Computed values

Cd2ZnBeTe4 (I-4) by HSE06+D3 => computed direct gap Eg^dir 2.47 eV, computed band gap with SOC 2.17 eV, ρ_calc 5.92 g cm⁻³, decomposition energy ΔEd (compound minus competing phases) 13 meV per atom
rhombohedral LaY(BO3)2 (R-3) by an estimate of Ce³⁺'s light (PBEsol ΔSCF and a learned potential's force constants, scaled to measurement) => estimated Ce³⁺ 5d→4f emission energy 3.63 eV
LaMoSbO6 (Pnna) by r2SCAN => compression modulus 69 GPa
SrSi6N8 (Imm2) by r2SCAN => shear modulus G 109 GPa, elastic modulus 268 GPa
trigonal ordered Na1.5Li1.5Sb (P-3m1), (0001) surface plane by r2SCAN+rVV10 => E_vac − E_VBM 2.46 eV
Y4As3Te (Pm-3m) by r2SCAN => shear modulus G 53 GPa, elastic modulus 130 GPa
monoclinic Mo4GaSi7 (molybdenum gallium silicide) (Pm), slab: large by r2SCAN (remark: −1.28 eV on another face) => ΔE_NH3* (r2SCAN) -1.05 eV
tetragonal Ti8C3N4 (I4/mmm), (110) surface plane by r2SCAN => surface energy per unit area 1.76 J/m2
monoclinic Nd5CSe4 (C2/m), (010) surface plane by r2SCAN => E_vac − EF 2.73 eV
orthorhombic perovskite CdHfO3 by HSE06 => computed direct gap Eg^dir 4.05 eV, computed band gap with SOC 4.04 eV
orthorhombic CeZr2N4 (cerium zirconium nitride) (Cmcm) by r2SCAN => ρ_calc 6.81 g cm⁻³, decomposition energy ΔEd (compound minus competing phases) -12 meV per atom, cohesion energy 6.69 eV atom⁻¹, N(EF) 0.01 per eV per atom
tetragonal intermetallic LaPd5Al2 (I4/mmm) by r2SCAN => compression modulus 131 GPa
orthorhombic CsCuTiSeS2 (Cmc2_1) by r2SCAN+rVV10 => enthalpy of formation -1.25 eV atom⁻¹
tetragonal ordered GaSb0.2As0.8 (I-4) by r2SCAN+rVV10 => compression modulus 70 GPa
tetragonal ordered Mg0.25Cd0.5Zn0.25Te (I-4) by HSE06+D3 => atomic volume 31.5 A^3/atom
NiAlSi (F-43m), (110) surface, no spin by r2SCAN => E_vac − EF 4.78 eV